Simulation summary

BEEF-vdW run on tetragonal YB2C2 [P4/mbm, No. 127], compare: mixture finished: BEEF-vdW formation energy = -0.448 eV per atom, standard deviation σ_BEEF of the formation energy E_f = 0.121 eV per atom, ensemble uncertainty of the reaction energy for formation from the competing phases = 39 meV atom⁻¹, ensemble fraction with E < E(competing-phase mixture) = 67 %
BEEF-vdW run on OsBe2 [Fd-3m], compare: mixture finished: BEEF-vdW formation energy = -0.260 eV per atom, standard deviation σ_BEEF of the formation energy E_f = 0.020 eV per atom, ensemble uncertainty of the reaction energy for formation from the competing phases = 46 meV atom⁻¹, ensemble fraction with E < E(competing-phase mixture) = 38 %
BEEF-vdW run on hexagonal BeTa4B7 [P-6m2, No. 187], compare: mixture finished: BEEF-vdW formation energy = -0.675 eV per atom, standard deviation σ_BEEF of the formation energy E_f = 0.117 eV per atom, ensemble uncertainty of the reaction energy for formation from the competing phases = 23 meV atom⁻¹, ensemble fraction with E < E(competing-phase mixture) = 17 %
BEEF-vdW run on tetragonal CoSc2 [I4/mcm, No. 140], compare: mixture finished: BEEF-vdW formation energy = -0.243 eV per atom, standard deviation σ_BEEF of the formation energy E_f = 0.096 eV per atom, ensemble uncertainty of the reaction energy for formation from the competing phases = 27 meV atom⁻¹, ensemble fraction with E < E(competing-phase mixture) = 42 %; vs expt.: formation enthalpy -80.09 kJ/mol, or -0.2767 eV/atom (powder, direct synthesis calorimetry)
BEEF-vdW run on rhombohedral lanthanum aluminate [R-3c, No. 167], compare: elements finished: BEEF-vdW formation energy = -3.330 eV per atom, standard deviation σ_BEEF of the formation energy E_f = 0.341 eV per atom; vs expt.: formation enthalpy -3588 kJ/mol for La2Al2O6 (298 K)
BEEF-vdW run on orthorhombic NiCoCa2Si6 [Amm2, No. 38], compare: mixture finished: BEEF-vdW formation energy = -0.425 eV per atom, standard deviation σ_BEEF of the formation energy E_f = 0.103 eV per atom, ensemble uncertainty of the reaction energy for formation from the competing phases = 28 meV atom⁻¹, ensemble fraction with E < E(competing-phase mixture) = 42 %
BEEF-vdW run on cubic AlRh2Sc [Fm-3m, No. 225], compare: mixture finished: BEEF-vdW formation energy = -1.097 eV per atom, standard deviation σ_BEEF of the formation energy E_f = 0.084 eV per atom, ensemble uncertainty of the reaction energy for formation from the competing phases = 7 meV atom⁻¹, ensemble fraction with E < E(competing-phase mixture) = 100 %
BEEF-vdW run on rhombohedral Lu2LiNaO4 [R3m, No. 160], compare: mixture finished: BEEF-vdW formation energy = -2.866 eV per atom, standard deviation σ_BEEF of the formation energy E_f = 0.280 eV per atom, ensemble uncertainty of the reaction energy for formation from the competing phases = 10 meV atom⁻¹, ensemble fraction with E < E(competing-phase mixture) = 0.0 %
BEEF-vdW run on orthorhombic Co2Ta3Si3 [Cmcm, No. 63], compare: unasked finished: BEEF-vdW formation energy = -0.628 eV per atom, standard deviation σ_BEEF of the formation energy E_f = 0.164 eV per atom
BEEF-vdW run on tetragonal ThSbN [P4/nmm, No. 129], compare: mixture finished: BEEF-vdW formation energy = -1.256 eV per atom, standard deviation σ_BEEF of the formation energy E_f = 0.165 eV per atom, ensemble uncertainty of the reaction energy for formation from the competing phases = 17 meV atom⁻¹, ensemble fraction with E < E(competing-phase mixture) = 61 %
BEEF-vdW run on NaTl-type InLi, compare: mixture finished: BEEF-vdW formation energy = -0.218 eV per atom, standard deviation σ_BEEF of the formation energy E_f = 0.081 eV per atom, ensemble uncertainty of the reaction energy for formation from the competing phases = 11 meV atom⁻¹, ensemble fraction with E < E(competing-phase mixture) = 6 %
BEEF-vdW run on D019 Ir3Mo, compare: elements finished: BEEF-vdW formation energy = -0.335 eV per atom, standard deviation σ_BEEF of the formation energy E_f = 0.045 eV per atom